SnPbSi (P3m1, trigonal) was studied in PBEsol, where its volume equals 31.3 A^3/atom. CdGa2SiO6 (P-3m1) was studied in r²SCAN+D3(BJ), where its volume equals 11.1 A^3/atom. Measurements on TiAg (P4/mmm) find a volume of 17.17 Å³/atom (diffraction). TiAg (Pmma) was studied in PBEsol, where its volume equals 16.3 A^3/atom. In experiments on SrSnO3 (Pnma), the volume is 13.13 Å³/atom (diffraction). Within HSE06, SrSnO3 (Cmcm) is found to have a volume of 13.2 A^3/atom.